DFT results

r2SCAN+D4 run on orthorhombic diantimony triselenide (Pnma) finished: G = 13 GPa, modulus of elasticity in tension = 33 GPa
r²SCAN run on Sc₃Te₂S₂ (C2/m), V_S× finished: change in total cell magnetization due to one vacancy = 0.00 μB
HSE06 run on LaGaOS₂ (Pbcm) finished: calculated minimum direct band gap = 3.06 eV; vs experiment: band gap = 3.0 eV (diffuse reflectance)
r²SCAN run on Mn₆SbO₁₂ (R-3) finished: magnetic moment per atom = 0.00 Bohr magnetons per atom
r2SCAN+rVV10 run on ZnAl₂SiN₄ (I-42m) finished: incompressibility = 216 GPa
r2SCAN+rVV10 run on CuSnF₆ (P-1) finished: E_f = -2.41 eV per atom
r²SCAN run on Cs₂CaH₄ (I4/mmm) finished: E_f = -0.45 eV per atom
r²SCAN run on tetragonal spinel nickel rhodite finished: E_f = -0.93 eV per atom
r²SCAN run on Zr₂AgIn (P4/mmm) finished: crystal density = 8.08 g/cm³, signed distance to the hull of all other phases (positive above) = 54 meV/atom, E_coh = 4.39 eV per atom, density of states at the Fermi level = 0.78 per eV per atom
r2SCAN+rVV10 run on Mg₃BiSb (P3m1) finished: G = 19 GPa, modulus of elasticity in tension = 51 GPa
r²SCAN run on SmIr3B2 (P6/mmm), (11-21) surface finished: work function Φ = 4.43 eV
learned potential, on a structure that it relaxed and DFT didn't run on Co₃Si₂ (P-3m1), (0001) face, slab: large finished: MLIP adsorption energy of H (MLIP-relaxed structure, no DFT relaxation) = 0.01 eV, MLIP adsorption energy of O (MLIP-relaxed structure, no DFT relaxation) = 0.06 eV, MLIP-predicted adsorption energy difference (H minus O) at the MLIP-optimized geometry without DFT reoptimization = -0.06 eV
PBEsol run on α-Ti₂Se finished: G = 80 GPa, modulus of elasticity in tension = 202 GPa
r²SCAN run on Sr₇Pd₄ (C2/m) finished: volume = 32.3 Å³/atom
r²SCAN run on TiCoGe (P-62m), (11-21) face finished: non-dissociative H₂O adsorption energy with the r2SCAN functional = -1.04 eV
RPBE run on Fe₃B₂ (P4/mbm), (201) face finished: H adsorption energy (RPBE) = -0.30 eV, E_ads of CH₃ (RPBE) = 0.45 eV, E_ads(H) − E_ads(CH₃) (RPBE) = -0.74 eV
r2SCAN+rVV10 run on TlAlI₄ (P2₁/c), (011) face (remark: about 0.3 eV less on a face of like energy) finished: CBM depth below vacuum (semi-local functional) = 2.89 eV, VBM depth below vacuum (semi-local functional) = 6.67 eV
r2SCAN+rVV10 run on InAsSe (C2/m) finished: crystal density = 5.52 g/cm³, signed distance to the hull of all other phases (positive above) = 102 meV/atom, E_coh = 3.16 eV per atom
DD-r2SCANH with spin-orbit coupling run on SrScF5 (C2/c) finished: offset of the lowest direct gap above the band gap computed with DD-r²SCANH = 0.02 eV
RPBE run on Sb₄As₃ (R-3m) (remark: on (0001)) finished: electrochemical double layer capacitance per unit area at the RPBE level = 13.0 μF/cm², PZC (RPBE) = -0.84 V
r²SCAN run on Co4Pd3 (R-3m) finished: magnetic moment per atom = 1.21 Bohr magnetons per atom
derived from a search for surface states (r2SCAN+rVV10) run on AgMg₂InS₄ (Cm) (remark: may differ on a face or cut of like energy) finished: semi-local surface gap normalised to the bulk value, E_g,surf/E_g,bulk = 100 %
the study of doping limits (r2SCAN, against HSE06's band edges) run on Ba₂CdAs₂ (Cmc2₁) finished: n-type doping limit (E_CBM − E_F) = -0.33 eV, lowest Fermi level attainable by p-type doping, referenced to the VBM = -0.30 eV
r²SCAN run on gamma-TiAl (P4/mmm), (110) surface finished: work function Φ = 3.98 eV
r²SCAN run on Cd₂GeS₄ (I-42m) finished: volume = 25.4 Å³/atom
r2SCAN+rVV10 run on Ba₂SiTe₂Se₂ (P2₁/m) finished: E_f = -1.53 eV per atom
DD-RSH-CAM run on Ag₂InBS₄ (I-4) finished: calculated DD-RSH-CAM band gap = 2.56 eV
r2SCAN+rVV10 run on BaSrTi2O6 (P4/mmm), (211) surface finished: specific surface energy = 1.49 J m-2
r2SCAN+rVV10 run on Pb₃Te₂Se (P-3m1) finished: magnetic moment per atom = 0.00 Bohr magnetons per atom
HSE06 run on YBiO3 (R3c) finished: calculated minimum direct band gap = 4.70 eV, calculated electronic band gap E_g with SOC included = 4.14 eV, crystal density = 7.03 g/cm³, signed distance to the hull of all other phases (positive above) = 64 meV/atom; vs experiment: YBiO3 (defective fluorite-type cubic, Fm-3m): smallest direct gap = 3.6 eV (film, spectroscopic ellipsometry and optical transmission)
HSE06 run on Ba₄Sn₁₁NbO₁₆ (Pm) finished: calculated E_gap = 1.11 eV
r²SCAN run on ScVGe (I4/mmm), (001) surface finished: non-dissociative H₂ adsorption energy with the r2SCAN functional = -0.13 eV